DFT results

Task: estimate the r2SCANh result for orthorhombic GeSeS (I2₁2₁2₁, no. 24).
Answer: formation enthalpy -0.36 eV/atom

Task: estimate the r2SCAN result for orthorhombic Sm₂Ir₂Cu (Immm, no. 71).
Answer: formation enthalpy -0.66 eV/atom

As measured, La2W2O9 (P-1) has a formation enthalpy of -3707 kJ/mol.
Q: What does r2SCAN give for triclinic La₂W₂O₉ (P1̄, no. 2)?
A: The formation enthalpy is -3.03 eV/atom.

Experiment gives CaGeO3 (P-1) a formation enthalpy of -1280 kJ/mol (298 K, thermochemical tables).
Task: estimate the r2SCAN result for CaGeO3 (P-1).
Answer: formation enthalpy -2.52 eV/atom

Task: estimate the r2SCAN result for Nd3Rh3Si (C2/m).
Answer: formation enthalpy -0.84 eV/atom

Q: What does r2SCAN give for monoclinic Sc₅Se₆ (C2/m, no. 12)?
A: The formation enthalpy is -1.94 eV/atom.

Task: estimate the r2SCAN result for rhombohedral Li₆Au₂Zn (R3̄m, no. 166).
Answer: formation enthalpy -0.35 eV/atom

Q: What does r2SCAN+rVV10 give for triclinic ZnSnF₄ (P1̄, no. 2)?
A: The formation enthalpy is -2.52 eV/atom.

Task: estimate the HSE06 result for LaY3O6 (Ia-3).
Answer: formation enthalpy -3.65 eV/atom

Task: estimate the r2SCAN+rVV10 result for cubic Hf₃Ni₃Sb₄ (I4̄3d, no. 220).
Answer: formation enthalpy -0.63 eV/atom

Task: estimate the r2SCAN+rVV10 result for KLiS (P63/mmc).
Answer: formation enthalpy -1.39 eV/atom

Q: What does r2SCAN+rVV10 give for ZnGaAlS4 (I-4)?
A: The formation enthalpy is -1.04 eV/atom.

Q: What does r2SCAN give for hexagonal DyRu₂B (P6₂22, no. 180)?
A: The formation enthalpy is -0.32 eV/atom.

Q: What does r2SCAN+rVV10 give for tetragonal Ti₂SnO₆ (P4₂/mnm, no. 136)?
A: The formation enthalpy is -2.87 eV/atom.

Q: What does rev-vdW-DF2 give for tetragonal NaZnAs (P4/nmm, no. 129)?
A: The formation enthalpy is -0.43 eV/atom.

Task: estimate the r2SCAN+rVV10 result for GdZnGa3 (Pm-3m).
Answer: formation enthalpy -0.38 eV/atom